When ordered AlSe0.5S0.5 [Cmmm, no. 65] (3/3 superlattice) is calculated with r2SCAN, the formation energy per atom is -0.7 eV atom⁻¹. We ran EV93 on Mn2Al4GaGe [P-6m2, no. 187] (1/1 superlattice) and found that its total magnetic moment per atom is 0.2 Bohr magnetons per atom. When SnPbBiSbO4Cl2 [Amm2, no. 38] (1/1 superlattice) is calculated with MACE-MPA-0 (machine-learned potential), the V/N is 20 Å3/atom. We ran r2SCAN on MnNiSi [Pnma] and found that its total magnetic moment per atom is 1.0 Bohr magnetons per atom. As measured, it has a saturation moment per atom of 0.773 μB (300 K, at 20 kOe). When a sheet of gallium monoselenide (GaSe) (two monolayers stacked with a 180° twist, selenium above deeper-lying selenium) is calculated with HSEsol, the electron affinity is 3.8 eV. We ran MS-B86bl on HfCr2 [Fd-3m, no. 227] and found that its V/N is 14 Å3/atom. We ran r²SCAN+rVV10 on a sheet of Mn2Ga2Se5 (parallel-stacked bilayer, Se on top of Ga) and found that its cell parameter a is 3.864 Å, its average nearest-neighbor distance ⟨d_NN⟩ is 2.471 Å, its height difference Δz between the highest and lowest atoms is 28.82 Å and its interlayer separation d (center to center) is 16.05 Å. When Sc2Ru [P4/mmm, no. 123] is calculated with PBEsol+DMFT, the computed band gap is 0.0 eV. When MgTaPt2 [P4/mmm, no. 123] is calculated with PBEsol, the C33 is 247.7 GPa, the C44 is 118.8 GPa, the polycrystalline Poisson's ratio ν (Hill average) is 0.273, the aggregate compressional wave velocity V_P is 4.414 km/s, the v_t (polycrystal) is 2.466 km/s and the Debye temperature Θ_D from the average sound velocity is 326.6 K. We ran PBEsol on HfZrTi2Ge8 [Pmm2] (1 + 1 superlattice) and found that its formation energy per atom is -0.6 eV atom⁻¹. We ran PBEsol on V2RuPt [Pmmm, no. 47] (3/3 superlattice) and found that its DOS within ~0.4 eV of E_F is 1.110 states/eV per atom. When argutite (germanium(IV) oxide) is calculated with r2SCAN, the V/N is 9 Å3/atom. In experiments on it, the volume is 9.22 Å³/atom (diffraction).